Computed values

Crystal, Space group, Case, Functional, Remark, Result, experimental value
YRbS2, R-3m, -, DFT-PBEsol, -, V/N 26.4 Å³/atom, "volume 26.95 Å³/atom (302 K, diffraction)"
matlockite-type SrFCl, P4/nmm, -, DFT-PBEsol, without LO-TO splitting, ω_max(Γ) 311 cm-1, -
MoTi, P4/mmm, -, DFT-PBE, -, V/N 16.3 Å³/atom, -
CdGeO3, R-3c, -2% biaxial strain in the (0001) plane, DFT-PBEsol, -, V/N 10.1 Å³/atom, unstrained CdGeO3 (C2/c): volume 12.98 Å³/atom (diffraction)
AlPdZn2, F-43m, -, PET-MAD-S 1.6 (machine-learned potential), -, V/N 14.2 Å³/atom, -
ZnTiBi2, P3m1, -, DFT-PBE, -, unit-cell parameter a 4.377 Å; lattice constant c 7.421 Å; crystal density 7.165 g/cm3; average nearest-neighbor distance 2.789 Å; min. Zn–1NN distance 2.801 Å; maximum distance from Zn to its first-shell neighbors 2.954 Å, -
WIr, P4/mmm, -, DFT-PBE, -, crystal density 20.58 g/cm3; average nearest-neighbor distance 2.776 Å; unit-cell parameter a 2.776 Å; lattice constant c 3.938 Å; ⟨d⟩ from the Ir site to its 14 NNs 2.943 Å, -
PtSeTe, P3m1, at 2 GPa, r2SCAN+rVV10, -, DOS within ~0.2 eV of E_F 0.296 states/eV per atom; mean Fermi velocity ⟨v_F⟩ 5.193 10⁵ m/s, -
W3NbS8, Pmm2, +0.75% [100]/[001] shear strain, PBE+D3(BJ), -, average nearest-neighbor distance 2.411 Å; min. Nb–1NN distance 2.433 Å; maximum distance from Nb to its first-shell neighbors 2.451 Å, -
ZnGeN2, R3m, -, DFT-PBEsol, -, V/N 11.5 Å³/atom, ZnGeN2 (Pna21): volume 11.40 Å³/atom (diffraction)
ordered Cs0.5Rb0.5PbI3, P4/mmm, -, DFT-PBEsol, -, unit-cell parameter a 6.255 Å; lattice constant c 12.51 Å; crystal density 4.730 g/cm3; average nearest-neighbor distance 3.383 Å; min. Rb–1NN distance 4.397 Å; maximum distance from Rb to its first-shell neighbors 4.423 Å, -
Sn2BiTaO6, I4/m, -, DFT (LDA), -, average electron effective mass 0.36 m₀, -
TaS, Pnma, in the VS lattice, DFT-PBE, -, DOS within ~0.4 eV of E_F 0.466 states/eV per atom, -
NiIrSi4, R-3m, under an applied pressure of 2.5 GPa, vdW-DF, -, DOS within ~0.2 eV of E_F 0.217 states/eV per atom, -
thortveitite-type Y2Si2O7, -, "uniaxial [010] strain of +1.5%, laterally clamped", DFT-PBE, -, theoretical bandgap 4.78 eV, -
CuAgEu2Sb2, P-6m2, -, SCAN, doubtful, DOS within ~0.2 eV of E_F 0.529 states/eV per atom; spin polarisation in the vicinity of the Fermi level 97.16 %, -
face-centered cubic Ru, -, -, vdW-DF2, -, DOS within ~0.2 eV of E_F 1.282 states/eV per atom; mean Fermi velocity ⟨v_F⟩ 6.150 10⁵ m/s; Voigt–Reuss–Hill shear modulus 148.1 GPa; Hill Young's modulus E_H 369.7 GPa; elastic stiffness constant C11 377.9 GPa; elastic stiffness constant C12 178.1 GPa, "Ru (P63/mmc): Young's modulus 412 GPa (approximate); Ru (hcp, P63/mmc): shear modulus 173 GPa"
ordered Ga0.5Al0.5Bi, P3m1, in the GaAlSb2 lattice, DFT-r2SCAN, -, average nearest-neighbor distance 2.663 Å; ⟨d⟩ from the Bi site to its 4 NNs 2.666 Å, -
ordered Sn0.5Si1.5GeC, Pm, +2.4% [001]/[010] shear strain, DFT-r2SCAN, doubtful: a label or description may not fit the structure that was computed, maximum distance from Ge to its first-shell neighbors 3.137 Å, -
α-MoB2, -, -, PET-OMat-S (machine-learned potential), -, E_f -0.30 eV per atom, "formation enthalpy -96.2 kJ/mol (hexagonal, 298 K)"
ordered Sn0.25Ge0.75Te, C2/m, -, PET-MAD-S 1.6 (machine-learned potential), -, Voigt–Reuss–Hill shear modulus 29.92 GPa; Hill Young's modulus E_H 72.60 GPa, "Sn0.25Ge0.75Te (alloy, R3m): shear modulus 16.5 GPa (resonant ultrasound spectroscopy at room temperature), Young's modulus 42.9 GPa (resonant ultrasound spectroscopy at room temperature)"
Hf2SnSrO6, P4/mmm, under an applied pressure of 6 GPa, PET-OMAD-S (machine-learned potential), -, V/N 13.3 Å³/atom, -
NbPF, Cmmm, "uniaxial [010] strain of -3.6%, laterally clamped", DFT-PBEsol, -, average nearest-neighbor distance 2.240 Å; min. Nb–1NN distance 2.157 Å; maximum distance from Nb to its first-shell neighbors 2.161 Å, -
InN, -, -, r2SCAN+rVV10, doubtful: so small a gap may close between the k-points, theoretical bandgap 0.06 eV, "band gap 0.67 eV (wurtzite, 300 K)"